Computed values

compound & space group & case & functional & remark & volume [Å³/atom] & observed \\
\hline
Mn-Fe compound MnFe & Pm$\bar{3}$m & - & WC & - & 11 & - \\
neodymium monosulfide (NdS) & Fm$\bar{3}$m & -2% biaxial strain in the (001) plane & GGA-PBE & - & 23 & unstrained NdS (Fm-3m): volume 23.03 Å³/atom (diffraction) \\
Ru-Ni compound Ru$_{3}$Ni & P$\bar{6}$m2 & - & WC & - & 13 & - \\
trigonal Se & P3221 & -0.8% biaxial strain in the (0001) plane & PET-MAD-S 1.6+D3(BJ) (machine-learned potential) & doubtful: it relaxed to a cell whose proportions differ from the given one's by over 8% & 27 & unstrained Se (P3221): volume 27.10 Å³/atom (diffraction) \\
Y-Au-Cu compound YAuCu$_{4}$ & F$\bar{4}$3m & +1.5% biaxial strain in the (001) plane & SevenNet-l3i5 (machine-learned potential) & - & 15 & - \\
potassium graphite (KC$_{8}$) & P6/mmm & - & PET-OMat-S (machine-learned potential) & - & 13 & - \\
BiSbSTe$_{2}$ & R3m & +2% biaxial strain in the (0001) plane & PET-MAD-S 1.6+D3(BJ) (machine-learned potential) & - & 31 & - \\
Cu-Al compound Cu$_{2}$Al$_{3}$ & P$\bar{3}$m1 & - & r²SCAN & - & 15 & - \\